DFT results

According to PBEsol, CoNi7Si2Ge2 (Pm) (-2% (010) biaxial strain) has a volume per atom of 10.8 Å^3/atom.

At the PBEsol level, Ga5AlAs2Sb4 (C2) shows a volume per atom of 26.6 Å^3/atom.

At the r2SCAN level, Ba2RuCoO6 (Fm-3m) (remark: doubtful) shows a volume per atom of 12.8 Å^3/atom.

At the rev-vdW-DF2 level, BiSb3S3Te3 (Pm) shows a volume per atom of 29.5 Å^3/atom.

Experimentally, HfRh (Pm-3m) has a volume of 16.80 Å³/atom (diffraction). According to PBEsol, HfRh (P4/mmm) has a volume per atom of 16.8 Å^3/atom.

In the lab, P2O5 (Pnma) shows a volume of 11.69 Å³/atom (diffraction). At the PET-MAD-S 1.6+D3(BJ) (machine-learned potential) level, P2O5 (P63/mmc) shows a volume per atom of 14.7 Å^3/atom.

At the PET-OMAD-S (machine-learned potential) level, La3Cu2Sn4 (C2/m) (-2% biaxial strain in the (100) plane) shows a volume per atom of 25.4 Å^3/atom.

According to r2SCAN, NaZnAs (P63/mmc) has a volume per atom of 21.5 Å^3/atom.

According to PBEsol, Ag2HfWO6 (R3) has a volume per atom of 13.3 Å^3/atom.

Experiment gives unstrained LaTaO4 (Pbca) a volume of 13.66 Å³/atom (diffraction). At the r2SCAN level, LaTaO4 (Pbca) (+2.4% (001) biaxial strain) shows a volume per atom of 14.2 Å^3/atom.

In experiments on unstrained MoB2 (P6/mmm), the volume is 8.27 Å³/atom (diffraction). According to WC, α-MoB2 (P6/mmm) (-3% biaxial strain in the (11-20) plane) has a volume per atom of 8.3 Å^3/atom.

According to HSE06+D3, AlSBr (P21/m) has a volume per atom of 28.1 Å^3/atom.

According to LDA, CrNi3 (Pmmm) (+0.5% (001) biaxial strain) has a volume per atom of 10.2 Å^3/atom.

At the LDA level, Ga2NP (Cm) shows a volume per atom of 15.1 Å^3/atom.

According to r2SCAN+D3(BJ), TaSe5 (Cmcm) has a volume per atom of 24.7 Å^3/atom.

At the WC level, Ti2Ag (I4/mmm) (-0.75% uniaxial strain along [100]) shows a volume per atom of 16.6 Å^3/atom.

At the MACE-MPA-0 (machine-learned potential) level, ordered Si0.5Ge0.5S2 (I-4) shows a volume per atom of 24.3 Å^3/atom.

At the HSE06 level, ordered Cd0.5Hg0.5S (R3m) (-0.75% (10-10) biaxial strain) shows a volume per atom of 25.5 Å^3/atom.

At the SevenNet-0 (machine-learned potential) level, Co2O3 (Ia-3) shows a volume per atom of 9.4 Å^3/atom.

At the r2SCAN+rVV10 level, Sr4ZnCdSn4O2S12 (P-4) shows a volume per atom of 25.1 Å^3/atom.

At the r2SCAN level, RuCoNiAl3 (P-3m1) (P-3m1 ordering, 100% unlike pairs) shows a volume per atom of 12.1 Å^3/atom.

At the MACE-MPA-0 (machine-learned potential) level, HfO (P-62m) (-3% uniaxial strain along [11-20]) shows a volume per atom of 12.5 Å^3/atom.

At the r2SCAN level, HfCuPb (Pnma) (+2% (100) biaxial strain) shows a volume per atom of 19.8 Å^3/atom.

According to PBEsol, CaPdP (P63/mmc) (+2% (10-10) biaxial strain) has a volume per atom of 19.9 Å^3/atom.